Simulation summary

According to PBEsol on HSE06 bands+SOC, tetragonal Al3GaN4 (I-42m, No. 121) (-3% (100) biaxial strain) has a directionally averaged electron mobility at 300 K of 471.7 cm² V⁻¹ s⁻¹, an electron mobility (strain-plane average, 300 K) of 445.9 cm² V⁻¹ s⁻¹, a μe,⊥(300 K) along the strain-plane normal of 523.2 cm² V⁻¹ s⁻¹, a one-third of the trace of the hole mobility tensor at 300 K of 45.12 cm² V⁻¹ s⁻¹, an in-plane averaged hole mobility μh (strained plane, T = 300 K) of 51.99 cm² V⁻¹ s⁻¹ and a 300 K hole mobility in the direction normal to the strained plane of 31.39 cm² V⁻¹ s⁻¹. Measurements on Al0.75Ga0.25N (alloy, P63mc) find an electron mobility of 26 cm²/(V s) (film, doped, 5.6e+18 carriers per cm³, 295 K, Hall mobility, Hall effect).

According to PBEsol on HSE06 bands+SOC, rhombohedral ZnBeSeTe (R3m, No. 160) (-2% (0001) biaxial strain) has a directionally averaged electron mobility at 300 K of 913.5 cm² V⁻¹ s⁻¹, an electron mobility (strain-plane average, 300 K) of 879.7 cm² V⁻¹ s⁻¹, a μe,⊥(300 K) along the strain-plane normal of 981.1 cm² V⁻¹ s⁻¹, a one-third of the trace of the hole mobility tensor at 300 K of 293.9 cm² V⁻¹ s⁻¹, an in-plane averaged hole mobility μh (strained plane, T = 300 K) of 387.3 cm² V⁻¹ s⁻¹ and a 300 K hole mobility in the direction normal to the strained plane of 107.2 cm² V⁻¹ s⁻¹.

According to PBEsol on HSE06 bands+SOC, antifluorite dilithium telluride (Fm-3m, No. 225) (ε_[111] = +1.2%, uniaxial) has a directionally averaged electron mobility at 300 K of 119.8 cm² V⁻¹ s⁻¹, an electron mobility parallel to the applied stress at 300 K of 119.1 cm² V⁻¹ s⁻¹, an average electron mobility perpendicular to the stress at 300 K of 120.2 cm² V⁻¹ s⁻¹, a one-third of the trace of the hole mobility tensor at 300 K of 50.15 cm² V⁻¹ s⁻¹, a hole mobility along the stress direction at 300 K of 30.54 cm² V⁻¹ s⁻¹ and a 300 K mobility of holes averaged over directions perpendicular to the stress of 59.95 cm² V⁻¹ s⁻¹.

At the PBEsol on HSE06 bands+SOC level, wurtzite aluminium nitride shows a directionally averaged electron mobility at 300 K of 792.6 cm² V⁻¹ s⁻¹, an electron mobility perpendicular to the c axis at 300 K of 917.2 cm² V⁻¹ s⁻¹, an electron mobility parallel to c at 300 K of 543.4 cm² V⁻¹ s⁻¹, a one-third of the trace of the hole mobility tensor at 300 K of 69.64 cm² V⁻¹ s⁻¹, a μh (⊥ c, 300 K) of 26.87 cm² V⁻¹ s⁻¹ and a μh along c at 300 K of 155.2 cm² V⁻¹ s⁻¹. As measured, it has an electron mobility of 426 cm²/(V s), a hole mobility of 14 cm²/(V s) (298 K) and a hole mobility of 14 cm²/(V s) (wurtzite, 300 K, intrinsic).

According to PBEsol on HSE06 bands+SOC, antifluorite dilithium selenide (+1.5% (001) biaxial strain) has a directionally averaged electron mobility at 300 K of 113.1 cm² V⁻¹ s⁻¹, an electron mobility (strain-plane average, 300 K) of 127.5 cm² V⁻¹ s⁻¹ and a μe,⊥(300 K) along the strain-plane normal of 84.39 cm² V⁻¹ s⁻¹.

At the PBEsol on HSE06 bands+SOC level, rock-salt magnesium monoxide ([001], [110] shear strain component = +6.75%) shows a directionally averaged electron mobility at 300 K of 296.3 cm² V⁻¹ s⁻¹. Experiment gives unstrained MgO (Fm-3m) an electron mobility of 10 cm²/(V s).

According to PBEsol on HSE06 bands+SOC, 3C-carborundum has a directionally averaged electron mobility at 300 K of 2043 cm² V⁻¹ s⁻¹ and a one-third of the trace of the hole mobility tensor at 300 K of 169.3 cm² V⁻¹ s⁻¹. When SiC (F-43m) is measured, the electron mobility is 0.1 m²/(V s) (β, 300 K, intrinsic) and the hole mobility is 50 cm²/(V s) (β (cubic)).

According to PBEsol on HSE06 bands+SOC, zinc-blende ZnO (ε_[111] = -4.5%, uniaxial) has a directionally averaged electron mobility at 300 K of 290.2 cm² V⁻¹ s⁻¹, an electron mobility parallel to the applied stress at 300 K of 246.0 cm² V⁻¹ s⁻¹ and an average electron mobility perpendicular to the stress at 300 K of 312.3 cm² V⁻¹ s⁻¹. As measured, ZnO (phase not stated) has an electron mobility of 205 cm²/(V s) (single crystal, 1e+17 carriers per cm³, 298 K, n-type, undoped, as-grown from gas phase).

According to PBEsol on HSE06 bands+SOC, w-boron nitride (P63mc, No. 186) (under 2.5 GPa) has a directionally averaged electron mobility at 300 K of 2642 cm² V⁻¹ s⁻¹, an electron mobility perpendicular to the c axis at 300 K of 2411 cm² V⁻¹ s⁻¹, an electron mobility parallel to c at 300 K of 3105 cm² V⁻¹ s⁻¹, a one-third of the trace of the hole mobility tensor at 300 K of 508.8 cm² V⁻¹ s⁻¹, a μh (⊥ c, 300 K) of 572.2 cm² V⁻¹ s⁻¹ and a μh along c at 300 K of 381.8 cm² V⁻¹ s⁻¹. Experiment gives BN (cubic, F-43m) a hole mobility of 500 cm²/(V s) (5e+18 carriers per cm³, Hall mobility, p-type) and a hole mobility of 500 cm²/(V s) (300 K, p-type, acceptor concentration 5e18 cm-3). Experiment gives BN (cubic, F-43m) at ambient pressure an electron mobility of 200 cm²/(V s) (300 K) and a hole mobility of 500 cm²/(V s) (300 K).

According to PBEsol on HSE06 bands+SOC, rhombohedral ZnMgO2 (R-3m, No. 166) (ε_[1-100] = -1.6%, uniaxial) has a directionally averaged electron mobility at 300 K of 226.8 cm² V⁻¹ s⁻¹, an electron mobility parallel to the applied stress at 300 K of 219.9 cm² V⁻¹ s⁻¹ and an average electron mobility perpendicular to the stress at 300 K of 230.2 cm² V⁻¹ s⁻¹.

At the PBEsol on HSE06 bands+SOC level, CuAu-ordered AlGaN2 (P-4m2, No. 115) shows a directionally averaged electron mobility at 300 K of 1013 cm² V⁻¹ s⁻¹, an electron mobility perpendicular to the c axis at 300 K of 1078 cm² V⁻¹ s⁻¹, an electron mobility parallel to c at 300 K of 883.0 cm² V⁻¹ s⁻¹, a one-third of the trace of the hole mobility tensor at 300 K of 62.47 cm² V⁻¹ s⁻¹, a μh (⊥ c, 300 K) of 66.41 cm² V⁻¹ s⁻¹ and a μh along c at 300 K of 54.59 cm² V⁻¹ s⁻¹. In the lab, Al0.5Ga0.5N (alloy, P63mc) shows an electron mobility of 74 cm²/(V s) (film, 4.4e+18 carriers per cm³, n-type, Si-In co-doped). In the lab, Al0.5Ga0.5N (alloy, wurtzite, P63mc) shows a hole mobility of 2.7 cm²/(V s) (film, 2.2e+17 carriers per cm³, p-type, Mg-doped, on AlN/sapphire template).

At the PBEsol on HSE06 bands+SOC level, sphalerite (zinc monosulfide) shows a directionally averaged electron mobility at 300 K of 459.5 cm² V⁻¹ s⁻¹, an electron mobility (strain-plane average, 300 K) of 459.5 cm² V⁻¹ s⁻¹, a μe,⊥(300 K) along the strain-plane normal of 459.5 cm² V⁻¹ s⁻¹, a one-third of the trace of the hole mobility tensor at 300 K of 48.15 cm² V⁻¹ s⁻¹, an in-plane averaged hole mobility μh (strained plane, T = 300 K) of 48.15 cm² V⁻¹ s⁻¹ and a 300 K hole mobility in the direction normal to the strained plane of 48.15 cm² V⁻¹ s⁻¹. In experiments on it, the electron mobility is 165 cm²/(V s) (cubic, -43m, 300 K, undoped) and the hole mobility is 10 cm²/(V s) (β, zincblende).

At the PBEsol on HSE06 bands+SOC level, tetragonal AlGa2N3 (I-4m2, No. 119) (-0.5% (001) biaxial strain) shows a directionally averaged electron mobility at 300 K of 1198 cm² V⁻¹ s⁻¹, an electron mobility (strain-plane average, 300 K) of 1188 cm² V⁻¹ s⁻¹, a μe,⊥(300 K) along the strain-plane normal of 1219 cm² V⁻¹ s⁻¹, a one-third of the trace of the hole mobility tensor at 300 K of 79.75 cm² V⁻¹ s⁻¹, an in-plane averaged hole mobility μh (strained plane, T = 300 K) of 85.32 cm² V⁻¹ s⁻¹ and a 300 K hole mobility in the direction normal to the strained plane of 68.62 cm² V⁻¹ s⁻¹.

At the PBEsol on HSE06 bands+SOC level, cubic aluminium antimonide (F-43m, No. 216) (+1.5% (001) biaxial strain) shows a directionally averaged electron mobility at 300 K of 567.8 cm² V⁻¹ s⁻¹, an electron mobility (strain-plane average, 300 K) of 755.0 cm² V⁻¹ s⁻¹, a μe,⊥(300 K) along the strain-plane normal of 193.5 cm² V⁻¹ s⁻¹, a one-third of the trace of the hole mobility tensor at 300 K of 896.5 cm² V⁻¹ s⁻¹, an in-plane averaged hole mobility μh (strained plane, T = 300 K) of 736.6 cm² V⁻¹ s⁻¹ and a 300 K hole mobility in the direction normal to the strained plane of 1216 cm² V⁻¹ s⁻¹. When unstrained AlSb (cubic, F-43m) is measured, the electron mobility is 200 cm²/(V s) (300 K). When unstrained AlSb (zincblende, F-43m) is measured, the hole mobility is 400 cm²/(V s) (300 K).

According to PBEsol on HSE06 bands+SOC, rhombohedral aluminum trihydride (R-3c, No. 167) (under 20 GPa) has a directionally averaged electron mobility at 300 K of 383.0 cm² V⁻¹ s⁻¹, an electron mobility perpendicular to the c axis at 300 K of 177.4 cm² V⁻¹ s⁻¹, an electron mobility parallel to c at 300 K of 794.2 cm² V⁻¹ s⁻¹, a one-third of the trace of the hole mobility tensor at 300 K of 233.3 cm² V⁻¹ s⁻¹, a μh (⊥ c, 300 K) of 242.2 cm² V⁻¹ s⁻¹ and a μh along c at 300 K of 215.5 cm² V⁻¹ s⁻¹.

At the PBEsol on HSE06 bands+SOC level, cubic beryllium telluride (F-43m, No. 216) (ε_[111] = -1%, uniaxial) shows a directionally averaged electron mobility at 300 K of 463.2 cm² V⁻¹ s⁻¹, an electron mobility parallel to the applied stress at 300 K of 429.4 cm² V⁻¹ s⁻¹, an average electron mobility perpendicular to the stress at 300 K of 480.1 cm² V⁻¹ s⁻¹, a one-third of the trace of the hole mobility tensor at 300 K of 865.0 cm² V⁻¹ s⁻¹, a hole mobility along the stress direction at 300 K of 1406 cm² V⁻¹ s⁻¹ and a 300 K mobility of holes averaged over directions perpendicular to the stress of 594.8 cm² V⁻¹ s⁻¹. In experiments on unstrained BeTe (zincblende, F-43m), the hole mobility is 20 cm²/(V s) (298 K).

According to PBEsol on HSE06 bands+SOC, trigonal GaScN2 (P3m1, No. 156) has a directionally averaged electron mobility at 300 K of 673.8 cm² V⁻¹ s⁻¹, an electron mobility perpendicular to the c axis at 300 K of 835.3 cm² V⁻¹ s⁻¹ and an electron mobility parallel to c at 300 K of 350.9 cm² V⁻¹ s⁻¹.

According to PBEsol on HSE06 bands+SOC, tetragonal GeSiC2 (P-4m2, No. 115) (ε_[001] = -1%, uniaxial) (remark: doubtful) has a directionally averaged electron mobility at 300 K of 1366 cm² V⁻¹ s⁻¹, an electron mobility parallel to the applied stress at 300 K of 2045 cm² V⁻¹ s⁻¹, an average electron mobility perpendicular to the stress at 300 K of 1027 cm² V⁻¹ s⁻¹, a one-third of the trace of the hole mobility tensor at 300 K of 339.0 cm² V⁻¹ s⁻¹, a hole mobility along the stress direction at 300 K of 333.3 cm² V⁻¹ s⁻¹ and a 300 K mobility of holes averaged over directions perpendicular to the stress of 341.9 cm² V⁻¹ s⁻¹.

According to PBEsol on HSE06 bands+SOC, rhombohedral potassium bismuth disulfide (R-3m, No. 166) has a directionally averaged electron mobility at 300 K of 68.63 cm² V⁻¹ s⁻¹, an electron mobility perpendicular to the c axis at 300 K of 92.61 cm² V⁻¹ s⁻¹ and an electron mobility parallel to c at 300 K of 20.68 cm² V⁻¹ s⁻¹.

At the PBEsol on HSE06 bands+SOC level, rhombohedral InScN2 (R-3m, No. 166) ([0001], [1-100] shear strain component = +1.8%) shows a directionally averaged electron mobility at 300 K of 124.8 cm² V⁻¹ s⁻¹.

At the PBEsol on HSE06 bands+SOC level, zinc-blende indium monophosphide (ε_[110] = -1.2%, uniaxial) shows a directionally averaged electron mobility at 300 K of 3682 cm² V⁻¹ s⁻¹, an electron mobility parallel to the applied stress at 300 K of 3621 cm² V⁻¹ s⁻¹, an average electron mobility perpendicular to the stress at 300 K of 3713 cm² V⁻¹ s⁻¹, a one-third of the trace of the hole mobility tensor at 300 K of 282.9 cm² V⁻¹ s⁻¹, a hole mobility along the stress direction at 300 K of 565.9 cm² V⁻¹ s⁻¹ and a 300 K mobility of holes averaged over directions perpendicular to the stress of 141.5 cm² V⁻¹ s⁻¹. Measurements on unstrained InP (F-43m) find a hole mobility of 150 cm²/(V s) (295 K). Measurements on unstrained InP (cubic, F-43m) find an electron mobility of 4600 cm²/(V s) (300 K).

At the PBEsol on HSE06 bands+SOC level, wurtzite indium mononitride (P63mc, No. 186) (+3% (0001) biaxial strain) shows a directionally averaged electron mobility at 300 K of 5203 cm² V⁻¹ s⁻¹, an electron mobility (strain-plane average, 300 K) of 5727 cm² V⁻¹ s⁻¹, a μe,⊥(300 K) along the strain-plane normal of 4155 cm² V⁻¹ s⁻¹, a one-third of the trace of the hole mobility tensor at 300 K of 83.46 cm² V⁻¹ s⁻¹, an in-plane averaged hole mobility μh (strained plane, T = 300 K) of 48.98 cm² V⁻¹ s⁻¹ and a 300 K hole mobility in the direction normal to the strained plane of 152.4 cm² V⁻¹ s⁻¹. In the lab, unstrained InN (wurtzite, P63mc) shows an electron mobility of 3200 cm²/(V s) and a hole mobility of 30 cm²/(V s) (300 K).

According to PBEsol on HSE06 bands+SOC, zinc-blende GaSb (F-43m) has a directionally averaged electron mobility at 300 K of 33630 cm² V⁻¹ s⁻¹ and a one-third of the trace of the hole mobility tensor at 300 K of 929.3 cm² V⁻¹ s⁻¹. Experimentally, GaSb (F-43m) has an electron mobility of 4000 cm²/(V s) (sphalerite, 298 K) and a hole mobility of 1000 cm²/(V s) (zincblende, 300 K).

According to PBEsol on HSE06 bands+SOC, rhombohedral YKS2 (R-3m, No. 166) (-0.75% (0001) biaxial strain) has a directionally averaged electron mobility at 300 K of 37.10 cm² V⁻¹ s⁻¹, an electron mobility (strain-plane average, 300 K) of 41.00 cm² V⁻¹ s⁻¹ and a μe,⊥(300 K) along the strain-plane normal of 29.30 cm² V⁻¹ s⁻¹.

According to PBEsol on HSE06 bands+SOC, B2AsSb (P-4m2) (+1% biaxial strain in the (100) plane) (remark: doubtful) has a directionally averaged electron mobility at 300 K of 616.0 cm² V⁻¹ s⁻¹, an electron mobility (strain-plane average, 300 K) of 685.2 cm² V⁻¹ s⁻¹, a μe,⊥(300 K) along the strain-plane normal of 477.5 cm² V⁻¹ s⁻¹, a one-third of the trace of the hole mobility tensor at 300 K of 3235 cm² V⁻¹ s⁻¹, an in-plane averaged hole mobility μh (strained plane, T = 300 K) of 2141 cm² V⁻¹ s⁻¹ and a 300 K hole mobility in the direction normal to the strained plane of 5424 cm² V⁻¹ s⁻¹.

At the PBEsol on HSE06 bands+SOC level, trigonal AlBaGeH (P3m1, No. 156) shows a directionally averaged electron mobility at 300 K of 129.3 cm² V⁻¹ s⁻¹, an electron mobility perpendicular to the c axis at 300 K of 171.0 cm² V⁻¹ s⁻¹, an electron mobility parallel to c at 300 K of 45.80 cm² V⁻¹ s⁻¹, an electron mobility parallel to the applied stress at 300 K of 45.80 cm² V⁻¹ s⁻¹, an average electron mobility perpendicular to the stress at 300 K of 171.0 cm² V⁻¹ s⁻¹ and a one-third of the trace of the hole mobility tensor at 300 K of 161.2 cm² V⁻¹ s⁻¹.

At the PBEsol on HSE06 bands+SOC level, diamond-cubic germanium (under 2 GPa) shows a directionally averaged electron mobility at 300 K of 3151 cm² V⁻¹ s⁻¹ and a one-third of the trace of the hole mobility tensor at 300 K of 1940 cm² V⁻¹ s⁻¹. When Ge (Fd-3m) at ambient pressure is measured, the electron mobility is 3900 cm²/(V s) (295 K). When Ge (diamond cubic, Fd-3m) at ambient pressure is measured, the hole mobility is 0.19 m²/(V s) (298 K).

According to PBEsol on HSE06 bands+SOC, tetragonal AlB3N4 (P-4m2, No. 115) (-0.75% (100) biaxial strain) has a directionally averaged electron mobility at 300 K of 375.2 cm² V⁻¹ s⁻¹, an electron mobility (strain-plane average, 300 K) of 421.8 cm² V⁻¹ s⁻¹, a μe,⊥(300 K) along the strain-plane normal of 282.1 cm² V⁻¹ s⁻¹, a one-third of the trace of the hole mobility tensor at 300 K of 70.21 cm² V⁻¹ s⁻¹, an in-plane averaged hole mobility μh (strained plane, T = 300 K) of 97.79 cm² V⁻¹ s⁻¹ and a 300 K hole mobility in the direction normal to the strained plane of 15.06 cm² V⁻¹ s⁻¹.

According to PBEsol on HSE06 bands+SOC, rock-salt magnesium selenide (ε_[110] = +1.5%, uniaxial) has a directionally averaged electron mobility at 300 K of 140.0 cm² V⁻¹ s⁻¹, an electron mobility parallel to the applied stress at 300 K of 160.6 cm² V⁻¹ s⁻¹, an average electron mobility perpendicular to the stress at 300 K of 129.7 cm² V⁻¹ s⁻¹, a one-third of the trace of the hole mobility tensor at 300 K of 34.35 cm² V⁻¹ s⁻¹, a hole mobility along the stress direction at 300 K of 11.98 cm² V⁻¹ s⁻¹ and a 300 K mobility of holes averaged over directions perpendicular to the stress of 45.53 cm² V⁻¹ s⁻¹.

At the PBEsol on HSE06 bands+SOC level, InAlN2 (P3m1) shows a directionally averaged electron mobility at 300 K of 910.4 cm² V⁻¹ s⁻¹, an electron mobility perpendicular to the c axis at 300 K of 874.3 cm² V⁻¹ s⁻¹, an electron mobility parallel to c at 300 K of 982.7 cm² V⁻¹ s⁻¹, an electron mobility (strain-plane average, 300 K) of 928.5 cm² V⁻¹ s⁻¹, a μe,⊥(300 K) along the strain-plane normal of 874.3 cm² V⁻¹ s⁻¹ and a one-third of the trace of the hole mobility tensor at 300 K of 34.55 cm² V⁻¹ s⁻¹.

At the PBEsol on HSE06 bands+SOC level, 2H-SnS2 (P-3m1) (-2% biaxial strain in the (0001) plane) shows a directionally averaged electron mobility at 300 K of 75.58 cm² V⁻¹ s⁻¹, an electron mobility (strain-plane average, 300 K) of 83.41 cm² V⁻¹ s⁻¹, a μe,⊥(300 K) along the strain-plane normal of 59.91 cm² V⁻¹ s⁻¹, a one-third of the trace of the hole mobility tensor at 300 K of 28.54 cm² V⁻¹ s⁻¹, an in-plane averaged hole mobility μh (strained plane, T = 300 K) of 37.24 cm² V⁻¹ s⁻¹ and a 300 K hole mobility in the direction normal to the strained plane of 11.14 cm² V⁻¹ s⁻¹. In the lab, unstrained SnS2 (P-3m1) shows an electron mobility of 50 cm²/(V s) (single crystal).

According to PBEsol on HSE06 bands+SOC, tetragonal GaB2N2P (I-4m2, No. 119) (+1.2% (001) biaxial strain) has a directionally averaged electron mobility at 300 K of 213.6 cm² V⁻¹ s⁻¹, an electron mobility (strain-plane average, 300 K) of 301.0 cm² V⁻¹ s⁻¹, a μe,⊥(300 K) along the strain-plane normal of 38.70 cm² V⁻¹ s⁻¹, a one-third of the trace of the hole mobility tensor at 300 K of 177.8 cm² V⁻¹ s⁻¹, an in-plane averaged hole mobility μh (strained plane, T = 300 K) of 208.0 cm² V⁻¹ s⁻¹ and a 300 K hole mobility in the direction normal to the strained plane of 117.3 cm² V⁻¹ s⁻¹.